First-principles data

compound, space group, case, method, mean atomic volume [A^3/atom], measured
Bi₃LiO₈, No. 12, -, r2SCAN, 14, -
In2NbBr6, C2/m, -, r2SCAN, 32, -
Ni2SiO4, Fd-3m, -0.5% uniaxial strain along [111], r2SCAN, 9, "unstrained Ni2SiO4 (Fd-3m): volume = 9.30 Å³/atom (296 K, diffraction)"
Bi₂CoNiZr₂, No. 115, -, HSE06, 20, -
Ni2CuAl4, I4/mmm, -, PBEsol, 13, -
CH₇P₇Se₄, No. 7, -, rVV10, 19, -
B2 AlCo, No. 221, -, PET-OMat-S (machine-learned potential), 12, -
AlAs₂B₄Sb₃, No. 160, -, PBEsol, 18, -
HgWO4, I41/a, -, HSE06, 13, "HgWO4 (C2/c): volume = 13.47 Å³/atom (295 K, diffraction)"
As₄BGaK₆, No. 5, -, r2SCAN, 34, -
Mo₂Ru₃, No. 156, under 4 GPa, PBEsol, 14, -
AuK₃Na₂O₂Te, No. 115, under biaxial strain of -2% in the (001) plane, HSE06, 26, -